gas-phase dissociative ionization e⁻ + GeH3(NHMe) → GeH3 + NHMe⁺ (rearranged) + 2 e⁻
functional: r²SCAN-D4//ωB97X-D3(BJ)
remark: not checked against measurements
thermochemical threshold energy at 0 K: 9.18 eV

clean C54-TiSi2(001), reaction MoO2Cl2 → MoO2Cl* + Cl*, lateral cell area: 1.57 nm²
functional: RPBE//r²SCAN+rVV10
remark: not checked against measurements; other bonds change too; the slab has a lower form
reaction energy (from the separated reactants to the adsorbed products): -3.69 eV

free-standing (100) slab of polar orthorhombic (Pca21) HfO2 with 6 cation layers, top and bottom surfaces each losing 1 O per 25 Å² cell and gaining 2 F per O lost, polar direction c
functional: r²SCAN+rVV10
remark: not checked against measurements
change from the bulk in the spacing between cation layers 1 and 2 (counted from the surface, mean of both faces): 0.3 %
change from the bulk in the spacing between cation layers 2 and 3 (counted from the surface, mean of both faces): 0.3 %
change from the bulk in the spacing between cation layers 3 and 4 (counted from the surface, mean of both faces): 0.2 %

gas-phase reaction GeMe3(OSiH3) → GeMe2(OSiH3) + Me
functional: PBE0-D3(BJ)
bond dissociation enthalpy at 298 K: 329.4 kJ/mol
reaction entropy at 298 K and 1 bar: 163 J/(mol K)

polar orthorhombic (Pca21) ZrO2 with In on 12.5% of the cation sites and Nb on 12.5% of the cation sites, fully relaxed, single Zr24In4Nb4O64 SQS
functional: DFT-PBEsol
mean static permittivity (at fixed strain): 28.0
static permittivity along the long axis a (at fixed strain): 23.7
static permittivity along b (at fixed strain): 30.6
static permittivity along the polar axis c (at fixed strain): 29.6

gas-phase electron-impact dissociative ionization e + Zr(SH)2 → Zr(SH)⁺ + SH + 2e
functional: r²SCAN-D4//ωB97X-D3(BJ)
remark: not checked against measurements; a ground state's spin is unsure
thermochemical threshold energy at 0 K: 10.49 eV

elementary step Ni(PF3)4* → Ni(PF3)3* + PF3* over the Al/Ni termination of NiAl(110) after deposition of 12.2 Al atoms per nm², simulation cell of 1.64 nm² in the surface plane
functional: r²SCAN+rVV10//rev-vdW-DF2
remark: the same calculation in rev-vdW-DF2 missed its lab check on clean surfaces' barriers
activation barrier from the adsorbed reactant: 1.21 eV
energy of the transition state relative to the gas-phase reactant: 0.70 eV
energy of the transition state less that on the clean surface, both relative to the gas: -0.31 eV

rhombohedral Ag3BO3 (space group R32), structure optimized with r2SCAN
functional: hybrid DFT (HSE06)
remark: its Fermi surface is small, so slight doping could change this greatly; the lattice has imaginary phonons at 295 K in one or more functionals
ballistic conductance per area (across the (0001) plane): 0.00524 ×10¹⁵ S/m²
ballistic conductance per area (across the (10-10) plane): 0.00645 ×10¹⁵ S/m²
ballistic conductance per area (across the (11-20) plane): 0.00648 ×10¹⁵ S/m²
ballistic conductance per area (across the (10-11) plane): 0.00547 ×10¹⁵ S/m²

bare Mo(110), MoOCl4 adsorbed on a full inhibitor layer of butanethiol (bound by BuSH → C4H9S* + ½ H2; 5.9 per nm²), 1.54 nm² cell, gas at 10 Pa
functional: transition-state theory on r²SCAN+rVV10
remark: not checked against measurements; each molecule is taken to wait as the bound ion; it binds more strongly between the inhibitors; the adsorbed precursor is ionized, so this holds only at about one per cell; with estimated vibrations
log10 of the equilibrium fractional coverage by the intact molecule, ignoring reactions (400 °C): 0.0

rhombohedral ZnInGaO4 (space group R3m), vanadium substituting for indium
functional: DFT (r2SCAN)
unpaired electrons (charge +2): 0.0
unpaired electrons (charge +1): 1
unpaired electrons (charge 0): 2
local moment on the V atom (charge +1, in its PAW sphere): 1.00 μB
local moment on the V atom (charge 0, in its PAW sphere): 1.85 μB

the reaction Ta(NH3)Cl2* → TaCl2* + NH3* on N-terminated ε-TaN(10-11)
functional: rev-vdW-DF2
remark: this method puts whole depositions too far uphill
reaction energy (each species adsorbed separately): -0.47 eV

the gas-phase dissociative electron attachment e⁻ + MoO(Me-amd) → MoO + Me-amd⁻, Me-amd: N,N'-dimethylacetamidinato
functional: ωB97M-V//ωB97X-D3(BJ)
remark: not checked against measurements
thermochemical threshold energy at 0 K: 2.91 eV

clean ruthenium (0001) surface, reaction HfCpCl3 → Hf(C5H5)Cl2* + Cl* (HfCpCl3 = trichloro(cyclopentadienyl)hafnium), 1.01 nm² slab cell, gas phase at 10 Pa
functional: transition-state theory on r²SCAN+rVV10
remark: this method missed its lab check on sticking probabilities; the adsorbed molecule has a nearly broken bond
log10 of the prefactor of the reaction from the adsorbed state in s⁻¹ (250 °C): 12.8
log10 of the rate constant of the reaction from the adsorbed state in s⁻¹ (250 °C): 5.5

BBB adsorbed on Al-terminated γ-TiAl(110)
functional: r²SCAN+rVV10//rev-vdW-DF2
remark: the same calculation in rev-vdW-DF2 missed its lab check; the slab's lower magnetic state isn't used
formation energy (against BH3(g) and H2(g)): -2.97 eV

a free-standing (001) film of 4 cation layers cut from tetragonal (P42/nmc) ZrO2, indexed on a 3.6 × 3.6 × 5.2 Å cell, with 2 × (O replaced by 2 F) on each face per 26 Å² cell
functional: r²SCAN+rVV10
remark: not checked against measurements; the film left that phase as it relaxed, and what it became depends on the search
spacing between cation layers 1 and 2 (counted from the surface, mean of both faces): 2.720 Å
spacing between cation layers 2 and 3 (counted from the surface, mean of both faces): 2.438 Å

reactant-side complex on the gas-phase abstraction pathway from YCl3 + H to YCl2 + HCl, doublet state
functional: PBE0-D3(BJ)//ωB97X-D3(BJ)
remark: not checked against measurements
enthalpy at 298 K relative to the separated reactants: -19.2 kJ/mol

amorphous multicomponent oxide with In, Ga and Zn cations in a mole ratio of 2:1:1, O atom (bonded to 1 In and 2 Ga; 2.43 Å from the defect) at interstitial H (charge -1; as a hydroxyl; nearest metals Ga at 2.4 Å, Ga at 2.7 Å, In at 2.7 Å, Ga at 2.8 Å and Ga at 3.1 Å)
functional: LAK on r²SCAN geometries
remark: such values missed their lab check; a learned potential made the glass; the structure isn't a minimum in HSE06; it may ionize in a larger cell; metals trap two of the electrons, and in HSE06 such forms are almost never as stable as charge +1
quadrupole coupling C_Q of ¹⁷O: 4.73 MHz

gaseous BF2(OH), name: difluoro(hydroxy)borane
functional: binary-encounter-Bethe (BEB) theory on Hartree-Fock orbitals with an ωB97M-V threshold
remark: not checked against measurements
peak total electron-impact ionization cross section: 4.86 Å²
electron energy at the peak of the ionization cross section: 116 eV

pristine MgO(100) surface, ligand transfer O* + NbF5 → O-NbF4* + F*, which hands F to a top Mg atom (originally bonded to 5 O), lateral cell area of 1.41 nm²
functional: r²SCAN+rVV10
zero-point correction to the adsorption energy before reaction: 0.03 eV
zero-point correction to the reaction energy (from the separated reactants to the product): 0.03 eV

amorphous multicomponent oxide with In, Ga and Zn cations in a mole ratio of 3:1:1, In atom (bonded to 6 O at 2.08 to 2.53 Å), defect-free quenched configuration #4
functional: r²SCAN with semicore states
remark: such values missed their lab check, which had only other elements; a learned potential made the glass
quadrupole coupling C_Q of ¹¹⁵In: -293 MHz

the gas-phase addition WO2Cl2 + SiH4 → W(SiH3O)(OH)Cl2
functional: transition-state theory with Eckart tunneling on r²SCAN-D4//ωB97X-D3(BJ)
remark: not checked against measurements; needs a change of spin, so may be far slower; may be far slower at low pressure; a path in another spin may be far faster; strong spin-orbit coupling is left out
log10 of the rate constant in cm³ molecule⁻¹ s⁻¹ (100 °C, singlet path, high-pressure limit): -39.9
log10 of the rate constant in cm³ molecule⁻¹ s⁻¹ (200 °C, singlet path, high-pressure limit): -34.4
log10 of the rate constant in cm³ molecule⁻¹ s⁻¹ (300 °C, singlet path, high-pressure limit): -30.8
log10 of the rate constant in cm³ molecule⁻¹ s⁻¹ (400 °C, singlet path, high-pressure limit): -28.1

an O vacancy with added F near the interface of orthorhombic Hf0.5Zr0.5O2(100) on amorphous SiO2, 0.7 Å into the orthorhombic Hf0.5Zr0.5O2 from interface 1
functional: hybrid DFT (HSE06)
remark: one site in one model; this method missed its lab check
transition level above valence band of orthorhombic Hf0.5Zr0.5O2 (+1/0): 5.36 eV
transition level above valence band of orthorhombic Hf0.5Zr0.5O2 (0/-1): 5.53 eV

Co substituting for Al at the Σ5 (310)[001] symmetric tilt grain boundary in θ-CuAl2, substituting on the most open Al site, one solute atom per 0.91 nm²
functional: DFT (r2SCAN)
remark: not checked against measurements; the solute relaxes over 1 Å off that site
segregation energy from a substitutional site in bulk CuAl2 (negative if bound): -0.53 eV

β-Si3N4 (0001) surface with NH2 and NH densities of 6.0 and 6.0 nm⁻², respectively, reaction N-H* + Si2Cl6 → N-Si(SiCl3)Cl2* + HCl (first ligand exchange; SiCl3 = trichlorosilyl), 1.50 nm² slab cell
functional: ωB97M-V//r²SCAN+rVV10
remark: not checked against measurements
adsorption energy before reaction (negative if bound): -0.82 eV

Si-N bond scission by aqueous HF in SiF3-NHSi(OH)3 (a model cluster for Si3N4), associative pathway, 3 additional explicit waters, etchant concentration 1 mol/L
functional: ωB97M-V/C-PCM//B3LYP-D4
remark: this method missed its lab check; the change with temperature is unreliable; ωB97M-V's Si-N barriers are far below those from measured etch rates
log10 of the Eyring rate per bond in s⁻¹ (80 °C, 1 mol/L of etchant): 6.1

H2O* → OH* + H* on Rh(111) precovered with 7.0 Cl/nm², simulation cell of 1.01 nm² in the surface plane
functional: harmonic transition-state theory on rev-vdW-DF2
remark: this method missed its lab check on clean surfaces' barriers
log10 of the forward rate constant in s⁻¹ (200 °C): -0.7
log10 of the forward rate constant in s⁻¹ (300 °C): 1.8
log10 of the forward rate constant in s⁻¹ (400 °C): 3.5
log10 of the backward rate constant in s⁻¹ (300 °C, per site at unit coverages): 9.6
log10 of the reaction probability per collision from the gas (300 °C, if the layer doesn't block it): -9.9

O2* → 2 O* on O-precovered Ir(111) (5.8 O/nm²), simulation cell of 1.03 nm² in the surface plane
functional: harmonic transition-state theory on RPBE//rev-vdW-DF2
log10 of the forward rate constant in s⁻¹ (200 °C): 10.2
log10 of the forward rate constant in s⁻¹ (300 °C): 10.7
log10 of the forward rate constant in s⁻¹ (400 °C): 11.1
log10 of the backward rate constant in s⁻¹ (300 °C, per site at unit coverages): -2.2

amorphous multicomponent oxide with In, Ga and Zn cations in a mole ratio of 2:3:1, O atom (bonded to 1 In and 2 Ga at 1.85 to 2.14 Å) (the lower in coupling of 2 such), defect-free quenched configuration #2
functional: r²SCAN with semicore states
remark: such values missed their lab check; a learned potential made the glass
quadrupole coupling C_Q of ¹⁷O: 3.46 MHz

B2 ScZn (space group Pm-3m)
functional: RPBE//rev-vdW-DF2
remark: not checked against measurements
formation energy: -0.37 eV per atom
measured: formation enthalpy = -83 kJ/mol (298 K, high-temperature direct synthesis calorimetry)

gas-phase dissociative ionization e⁻ + Ru(CO)4(CNMe) → Ru(CO)3(CNMe) + CO⁺ + 2 e⁻, CNMe: methyl isocyanide
functional: ωB97M-V//ωB97X-D3(BJ)
remark: not checked against measurements
thermochemical threshold energy at 0 K: 15.51 eV

clean (10-10)-oriented GaN surface, reaction NH3(g) → NH2* + H* (dissociative adsorption; NH2 goes to the Al atom and H to the N atom) at two bonded surface atoms (bare Al and bare N), 1.32 nm² slab cell
functional: r²SCAN+rVV10
Bader charge of the reacting Al atom at the transition state: 2.50 e
Bader charge of the reacting H atom at the transition state: 0.48 e

gas-phase dissociative electron attachment e⁻ + As(OMe)3 → As(OMe)2⁻ + OCH3
functional: r²SCAN-D4//ωB97X-D3(BJ)
remark: not checked against measurements
thermochemical threshold energy at 0 K: 2.23 eV